{"compound": "HfGeSn₂Se₈", "space_group": "P-1", "system": "in the unit cell of HfZrSn₂Se₈", "method": "rVV10", "density of states within about 0.4 eV of the Fermi level [states/eV per atom]": 0.551}
{"compound": "SrNiYTaO₆", "space_group": "F-43m", "method": "SevenNet-0 (machine-learned potential)", "remark": "without LO-TO splitting", "highest zone-center phonon frequency [cm-1]": 850}
{"compound": "Rb₂CuBr₇", "space_group": "I4/mmm", "method": "PBEsol", "volume [Å³/atom]": 32.4}
{"compound": "W₂MoSe₆", "space_group": "P-6m2", "system": "under 2 GPa", "method": "PET-OMat-S+D3(BJ) (machine-learned potential)", "volume [Å³/atom]": 19.7}
{"compound": "Nb₂CoSb", "space_group": "P2₁/m", "method": "PBEsol", "lowest optical phonon at the zone centre (negative if imaginary) [cm⁻¹]": 78.41}
{"compound": "Pb₃Cd₃SSe₅", "space_group": "P3m1", "method": "r2SCAN", "mean electron effective mass [m_e]": 0.21}
{"compound": "Fe3Ni", "space_group": "P4/mmm", "method": "r2SCAN", "computed band gap [eV]": 0.00}
{"compound": "Ca2Pd2Sn3Ge", "space_group": "Cm", "method": "PET-OMat-S (machine-learned potential)", "volume [Å³/atom]": 22.7}
{"compound": "CuAl₈", "space_group": "I4/mmm", "method": "HSE12s", "computed band gap [eV]": 0.00}
{"compound": "Hf₄N", "space_group": "Cmce", "system": "under 7.5 GPa", "method": "r2SCAN", "density of states within about 0.2 eV of the Fermi level [states/eV per atom]": 0.496}
{"compound": "Sc₂In₂P₃F₃", "space_group": "C2", "system": "+1.5% uniaxial deformation along [010]", "method": "PBEsol", "volume [Å³/atom]": 20.0}
{"compound": "CaMgZn₂Se₄", "space_group": "Imm2", "method": "MACE-MPA-0 (machine-learned potential)", "highest zone-centre vibration of the computed cell [cm⁻¹]": 283.8, "energy relative to the Amm2 order [meV/atom]": -3.189}
{"compound": "Pt₂Pd₂Fe₅", "space_group": "C2/m", "method": "MACE-MPA-0 (machine-learned potential)", "shear modulus (Hill average) [GPa]": 59.58, "Young's modulus (Hill average) [GPa]": 160.2, "Poisson's ratio (Hill average)": 0.344, "longitudinal speed of sound in a polycrystal [km/s]": 4.623, "transverse speed of sound in a polycrystal [km/s]": 2.252, "elastic Debye temperature [K]": 313.6}
{"compound": "Sr₂RhCoSi₂", "space_group": "P-4m2", "method": "AM05", "computed band gap [eV]": 0.00}
{"compound": "Co₂Se", "space_group": "Cmcm", "method": "rev-vdW-DF2", "volume [Å³/atom]": 15.2}
{"compound": "Sc₄PdNi₃", "space_group": "R-3m", "system": "-2% biaxial strain parallel to (0001)", "method": "SOGGA", "volume [Å³/atom]": 15.4}
{"compound": "Sr₂TiPtO₆", "space_group": "I4/m", "method": "PBEsol", "formation energy [eV/atom]": -2.45}
{"compound": "CsMg₃CdBi₃", "space_group": "Pmm2", "method": "MACE-MPA-0 (machine-learned potential)", "lowest optical phonon at the zone centre (negative if imaginary) [cm⁻¹]": 27.82}
{"compound": "β-Mn₂V₂O₇", "space_group": "C2/m", "system": "-0.8% biaxial strain parallel to (001)", "method": "PET-OMat-S (machine-learned potential)", "volume [Å³/atom]": 13.2, "expt.": "unstrained Mn2V2O7 (C2/m): volume = 12.85 Å³/atom (diffraction)"}
{"compound": "Cd₄ZnS₃Te₂", "space_group": "Cm", "method": "MACE-MPA-0 (machine-learned potential)", "bulk modulus [GPa]": 45}
{"compound": "Sc₃IrRhGe", "space_group": "I4/mmm", "method": "r2SCAN", "formation energy [eV/atom]": -0.96}
{"compound": "MnRh₂In", "space_group": "P4/mmm", "system": "+2% biaxial strain parallel to (001)", "method": "PBEsol", "volume [Å³/atom]": 15.0}
{"compound": "ZrPtSnSe₆", "space_group": "P3m1", "method": "r2SCAN+rVV10", "computed band gap [eV]": 0.23}
{"compound": "UPd₂Si₂", "space_group": "I4/mmm", "method": "mBEEF", "net magnetic moment [μB/atom]": 0.00}
{"compound": "Rb2AgRhCl6", "space_group": "Fm-3m", "method": "HSE06", "volume [Å³/atom]": 25.9}
{"compound": "Ga₂Si₄O₁₁", "space_group": "P-1", "method": "rev-vdW-DF2", "formation energy [eV/atom]": -2.59}
{"compound": "Sc₂Ni₃", "space_group": "Cmce", "method": "HSE06", "computed band gap [eV]": 0.00}
{"compound": "InSiS₃", "space_group": "P-31m", "system": "+2% uniaxial deformation along [1-100]", "method": "HSE06+D3", "lattice constant a [Å]": 6.273, "lattice constant c [Å]": 6.692, "density [g/cm³]": 3.528, "mean distance to the nearest neighbour [Å]": 2.234, "shortest distance from Si to its first shell of neighbours [Å]": 2.126, "longest distance from Si to its first shell of neighbours [Å]": 2.243}
{"compound": "BaSnScNbO₆", "space_group": "R3m", "method": "revTPSS", "remark": "doubtful", "hole mass (harmonic mean over directions) [m_e]": 1.114}
{"compound": "MnZn2WO6", "space_group": "P1", "system": "spins 120° spiral", "method": "BLYP", "computed band gap [eV]": 1.12}
{"compound": "Na₃Cu₃P₂Se₂S₆", "space_group": "P1", "method": "HLE16", "computed smallest direct gap [eV]": 2.309}
{"compound": "SrMg₅Se₆", "space_group": "C2/m", "method": "PET-OMat-S (machine-learned potential)", "shear modulus (Hill average) [GPa]": 35.03, "Young's modulus (Hill average) [GPa]": 86.36, "Poisson's ratio (Hill average)": 0.233, "longitudinal speed of sound in a polycrystal [km/s]": 4.908, "transverse speed of sound in a polycrystal [km/s]": 2.896, "elastic Debye temperature [K]": 337.8}